hexagonal InGaO3 (space group P63/mmc)
functional: HSE06 hybrid DFT
calculated band gap: 3.26 eV
measured: InGaO3 (β-Ga2O3 type, C2/m): band gap = 3.3 eV (approximate)

monoclinic Cu2SiS3 (space group Cc)
functional: HSE06 hybrid DFT
calculated band gap: 2.53 eV
measured: band gap = 2.56 eV (powder)

monoclinic Rb2MoO4
functional: HSE06 hybrid DFT
calculated band gap: 5.97 eV

SiSeS (space group P21/c)
functional: an optimally tuned hybrid with spin-orbit coupling
calculated band gap: 4.51 eV

Tl9NdTe6 (space group I4/m, #87)
functional: HSE06 hybrid DFT
remark: 4f levels left out
calculated band gap: 0.74 eV

Ni2As (space group Cmc21, #36)
functional: r2SCAN meta-GGA
calculated band gap: 0.00 eV

CuTaS3 (space group Pnma)
functional: r2SCAN meta-GGA
calculated band gap: 0.62 eV
measured: optical gap = 1.0 eV (roughly, at an unstated temperature, by diffuse reflectance, on a powder)

Cs4Au3 (space group I-43d, #220)
functional: r2SCAN meta-GGA
calculated band gap: 0.00 eV